Computed values

DFT (LDA) gives RuRhCdSn (F-43m, no. 216) a density of states within about 0.2 eV of the Fermi level of 0.361 states/eV per atom and a mean Fermi velocity of 6.423 10⁵ m/s.

AM05 gives SrGa2O4 (P2_1/m, no. 11) a mean electron mass of 0.32 electron masses.

DFT (LDA) predicts that In4Te3 (R-3m, no. 166) has an energy of formation of -0.28 eV per atom. In the lab, In4Te3 (Pnnm) shows a formation enthalpy of -235.5 kJ/mol, or -0.3487 eV/atom (powder, 298.15 K, bomb calorimetry of the reaction with Te to InTe).

DFT-PBEsol predicts that RbKGaF5 (Pmmm, no. 47) has a static permittivity of 7.0.

HSEsol gives LaIr2Al3 (P6/mmm, no. 191) a density of states within about 0.2 eV of the Fermi level of 0.290 states/eV per atom.

DFT (LDA) predicts that RbTlS (P3m1) has a volume of 31.3 Å³ per atom.

DFT-PBEsol predicts that TlPS2TeSe (P1, no. 1) has a bulk modulus of 20 GPa.

r2SCAN+D3(BJ)-ATM predicts that TiGe (Pnma) has a density of states within about 0.2 eV of the Fermi level of 0.286 states/eV per atom.

hybrid DFT (HSE06) gives Cr2InGaO6 (Pm) (remark: doubtful: the cells may differ in a second way, such as a distortion that only some of them made, so their differences needn't come from the stated change) a volume of 10.8 Å³ per atom.

r2SCAN+rVV10 predicts that Ta5VSe4 (Cmmm, no. 65) has a volume of 18.8 Å³ per atom.

vdW-DF3-opt1 gives SrCu2Ga3 (P6/mmm, no. 191) a volume of 17.3 Å³ per atom.

HSEsol+SOC gives Hf2Pd3Ag (P4mm, no. 99) (uniaxially strained by -0.5% along [001]) a computed band gap of 0.00 eV.